Computed values

Q: What does r2SCAN+U give for F₃W (space group Pm-3m, #221)?
A: The density is 5.67 g/cm3.

Q: What does DD-RSH-CAM with spin-orbit coupling give for AuLaSSe (space group Pbcm, #57)?
A: The computed energy gap is 1.84 eV.

Q: What does a learned potential, which relaxed it where DFT didn't give for KO₆Ti₂Zr (space group Pmc2₁, #26)?
A: The MLIP-relaxed volume is 11.16 Å³/atom, the energy of formation from structural optimisation using only a machine-learning force field is -3.150 eV per atom and the ML-potential energy above competing phases at the potential's own optimised structure is 83 meV per atom.

Q: What does r²SCAN give for CuO₃V (space group C2/m, #12)?
A: The net spin moment is 0.00 μB/atom.

Q: What does r²SCAN give for Ca4Y2Mg3Al9 (space group R-3m) (no spin)?
A: The density is 2.73 g/cm3, the E_coh is 3.34 eV per atom and the DOS(EF) is 0.45 per eV per atom.

Q: What does r²SCAN give for Rb4Ni2O7 (space group P-3m1)?
A: The volume per atom is 18.2 Å³/atom.

Task: estimate the HSE06 result for Co₄O₅Zn (space group I-4m2, #119).
Answer: formation energy per atom -1.50 eV per atom

Q: What does r²SCAN give for CuRu₂SiTb₂ (space group C2/m, #12)?
A: The volume per atom is 17.0 Å³/atom.

Task: estimate the GGA-PBE result for 2H-AgAlO₂.
Answer: volume per atom 11.4 Å³/atom
Experimentally, it has a volume of 11.09 Å³/atom (diffraction).

Task: estimate the r2SCAN+rVV10 result for BaCoCuO₅Y (space group P4/mmm, #123).
Answer: formation energy per atom -2.31 eV per atom

Task: estimate the HSE06 result for InS₃Sc (space group C2/m, #12).
Answer: computed energy gap 2.14 eV

Task: estimate the r²SCAN result for NaLuMnSc2F12 (space group P1).
Answer: computed energy gap 4.33 eV

Task: estimate the r²SCAN result for Gd7Pd3 (space group P63mc).
Answer: net spin moment 5.51 μB/atom

Task: estimate the r²SCAN result for FeMnO₆Sr₂ (space group Fm-3m, #225).
Answer: net spin moment 0.70 μB/atom

Q: What does r²SCAN give for Fe₂S₃ (space group Imm2, #44)?
A: The volume per atom is 21.3 Å³/atom.

Q: What does PBEsol+DMFT at 600 K give for CoPtO3 (space group R-3) (double counting: following, kelvin: 600)?
A: The smaller of the magnetic-ion shares of the valence and conduction band edge states in DMFT, taken as 0 when no gap exists or a wide band sets it is 12 % and the average long-lived magnetic moment of the Co atoms from DMFT is 2.9 Bohr magnetons.

Q: What does r²SCAN give for CNNbV (space group R3m, #160)?
A: The volume per atom is 10.0 Å³/atom.

Q: What does the RPA on formation and cohesion (on PBEsol's orbitals) give for Al₃Os (space group P6₃/mmc, #194)?
A: The atomisation energy per atom within the random phase approximation (RPA) is 4.88 eV per atom and the E_f (RPA) is -0.46 eV per atom.

Task: estimate the r2SCAN+rVV10 result for Al(OH)₂Br·2H₂O (space group C2/c, #15).
Answer: net spin moment 0.00 μB/atom

Q: What does r2SCAN+D4 give for PtSe₂ (space group P2₁/c, #14)?
A: The volume per atom is 22.7 Å³/atom.
As measured, PtSe2 (P-3m1) has a volume of 20.18 Å³/atom (diffraction).

Q: What does r²SCAN give for Al₄CaO₈Sr (space group Imm2, #44)?
A: The formation energy per atom is -3.32 eV per atom.

Q: What does r²SCAN give for LuO₄Tl₂Y (space group P3m1, #156)?
A: The volume per atom is 17.3 Å³/atom.

Q: What does r²SCAN give for AgO₄S (space group P-1, #2)?
A: The formation energy per atom is -1.01 eV per atom.

Q: What does r2SCAN+rVV10 give for MgP₂Zn₂ (space group R3m, #160)?
A: The net spin moment is 0.00 μB/atom.

Task: estimate the r2SCAN+rVV10 result for hexagonal GeMnNi (space group P6₃/mmc, #194).
Answer: volume per atom 12.8 Å³/atom

Task: estimate the GGA-PBE result for NaCrF3 (space group P-1).
Answer: computed energy gap 0.87 eV

Task: estimate the r²SCAN result for AgC₄LiSr (space group P1, #1).
Answer: volume per atom 16.2 Å³/atom

Task: estimate the r²SCAN result for Be₄Co₃Ni₂P (space group P4/nmm, #129).
Answer: formation energy per atom -0.41 eV per atom

Task: estimate the r²SCAN result for AlBN₂ (space group P2₁/c, #14).
Answer: formation energy per atom -1.34 eV per atom

Task: estimate the r²SCAN result for KO₈S₂Sc (space group P-3, #147).
Answer: energy relative to the most stable decomposition products -20 meV per atom

Q: What does r2SCAN+rVV10 give for Li3TlMgTe3 (space group Pmm2) (no spin)?
A: The computed energy gap is 1.66 eV.

Q: What does r2SCAN+rVV10 give for AsISr₂ (space group R-3m, #166)?
A: The net spin moment is 0.00 μB/atom.